Calculated properties

compound  space group  system  method  remark  result  lab value
CuIn2  Amm2  at 1.5 GPa  DFT-PBEsol  -  lattice constant a 4.187 Å; lattice constant b 3.043 Å; lattice constant c 19.71 Å; density 7.756 g/cm³; mean distance to the nearest neighbour 2.725 Å; shortest distance from In to its first shell of neighbours 2.594 Å  -
YAlO3  R-3c  +1.12% shear strain between [0001] and [1-100]  HSE06@PBE  -  calculated smallest direct gap 6.976 eV  -
Ti2Ta2Co5Ni  P4mm  -  PET-OMat-S (machine-learned potential)  without LO-TO splitting  top optical phonon 273 cm⁻¹  -
InAl3N4  Pm  -  SCAN  -  mean electron mass 0.26 electron masses  -
TaSbSe5  Pm  -  DFT-PBEsol  doubtful: it relaxed to a cell whose proportions differ from the given one's by over 8%; without LO-TO splitting  top optical phonon 268 cm⁻¹  -
Ti4VCrC4  C2/m  -1.2% biaxial strain in the (001) plane  DFT (LDA)  -  lattice constant a 14.17 Å; lattice constant b 2.929 Å; lattice constant c 5.065 Å; density 5.451 g/cm³; mean distance to the nearest neighbour 2.032 Å; shortest distance from C to its first shell of neighbours 2.026 Å  -
PbCdI4  P3m1  +3.6% biaxial strain in the (0001) plane, other dimensions held  PBE+D3(BJ)  -  mean distance to the nearest neighbour 3.159 Å; shortest distance from Pb to its first shell of neighbours 3.244 Å; longest distance from Pb to its first shell of neighbours 3.244 Å  -
rhombohedral LaAlO3  R-3c  +2% biaxial strain in the (0001) plane, other dimensions held  DFT-PBEsol  -  calculated band gap 4.00 eV  unstrained LaAlO3 (R-3c): band gap 5.6 eV (single crystal, optical measurement)
Ag2Cu2Al3  I4mm  +0.5% biaxial strain in the (001) plane  SevenNet-l3i5 (machine-learned potential)  doubtful: it relaxed to a cell whose proportions differ from the given one's by over 8%  volume 15.3 Å³ per atom  -
HfPdSe4  P2/m  -  rev-vdW-DF2  -  volume 22.7 Å³ per atom  -
ZrCl4  P2/c  at 1.5 GPa  r2SCAN+D3(BJ)  -  lattice constant a 6.127 Å; lattice constant b 7.109 Å; lattice constant c 6.113 Å; density 3.082 g/cm³; mean distance to the nearest neighbour 2.385 Å; shortest distance from Zr to its first shell of neighbours 2.316 Å  ZrCl4 (P2/c): a = 6.361, b = 7.407, c = 6.256 Å (X-ray diffraction, on the paper's own axes); ZrCl4 (monoclinic, P2/c) at ambient pressure: density 2.8 g/cm³
ordered Ta0.5Nb0.5N  P-6m2  +1.8% shear strain between [1-100] and [0001]  DFT-r2SCAN  -  calculated band gap 0.00 eV  -
B4N3As  P-6m2  on the lattice of B4N3P  PBE+D3(BJ)  without LO-TO splitting  top optical phonon 1714 cm⁻¹  -
ordered GeS0.25Se0.5Te0.25  Pm  -  DFT-r2SCAN  -  hole mass (harmonic mean over directions) 0.499 m_e  -
ordered SrZr0.5Ti0.5O3  I4/m  +3% biaxial strain in the (110) plane, other dimensions held  DFT-PBE  doubtful: the result may have an error that comes from the set-up or the analysis  mean electron mass 0.80 electron masses  -
TaRuIrCo  Pmmm  -  revTPSS  -  density of states within about 0.2 eV of the Fermi level 0.820 states/eV per atom; mean Fermi velocity 3.946 10⁵ m/s  -
A-type Lu2O3  P-3m1  -  DFT-PBEsol  -  lowest optical phonon at the zone centre (negative if imaginary) 100.9 cm⁻¹  -
Ti4AlC2Sn  P-6m2  +4.5% shear strain between [11-20] and [0001]  DFT-PBE  -  density of states within about 0.2 eV of the Fermi level 0.368 states/eV per atom; energy relative to the unstrained cell 9.427 meV/atom; shear stress 4.530 GPa  -
ordered W0.5Mo0.5O3  P2_1/m  -  DFT-PBE  doubtful  shortest distance from O to its first shell of neighbours 1.710 Å  -
TaMnIrAl  F-43m  -  SevenNet-0 (machine-learned potential)  -  volume 14.5 Å³ per atom  -
In5AlAs6  P-4m2  on the lattice of In5AlP6  DFT-HSE06  -  calculated band gap 1.47 eV  -
Au3Ag2In2Sn3  Pm  -  DFT-r2SCAN  -  lattice constant a 5.806 Å; lattice constant b 4.106 Å; lattice constant c 9.942 Å; density 10.19 g/cm³; mean distance to the nearest neighbour 2.858 Å; β of the conventional cell 106.8 °  -
Ti6GaPb  P-6m2  -  PET-OMat-S (machine-learned potential)  without LO-TO splitting  top optical phonon 264 cm⁻¹  -
WGeSiO6  P2  +1% biaxial strain in the (001) plane  DFT-PBE  -  calculated smallest direct gap 0.939 eV  -
ScAl2  Fd-3m  on the lattice of ScCo2  DFT-PBE  -  density of states within about 0.2 eV of the Fermi level 0.570 states/eV per atom  -
TiBr3  -  nanosheet, -0.75% uniaxial strain along a shortest lattice vector  DFT-PBE  -  net moment 0.25 μB per atom  -
GeSi5N8  I-4  +2.25% biaxial strain in the (100) plane, other dimensions held  GFN1-xTB (tight binding)  -  calculated band gap 3.07 eV  -
ordered Na0.5Li0.5TaO3  R32  -  DFT-PBEsol  -  lowest optical phonon at the zone centre (negative if imaginary) -136.7 cm⁻¹  -
beta-Co  -  -  DFT-PBE  -  net moment 1.73 μB per atom  saturation moment per atom 1.7 μB (close-packed cubic)
monoclinic YNbO4  -  +1.5% uniaxial strain along [001]  DFT-PBEsol  -  volume 12.2 Å³ per atom  unstrained YNbO4 (C2/c): volume 12.36 Å³/atom (diffraction)
ZrMo3Fe3Si6  Cmm2  -  DFT-PBE  not the ground state  calculated band gap 0.00 eV  -
BaCuIrAs2  I-4m2  -  DFT-PBEsol  -  energy of formation -0.51 eV per atom  -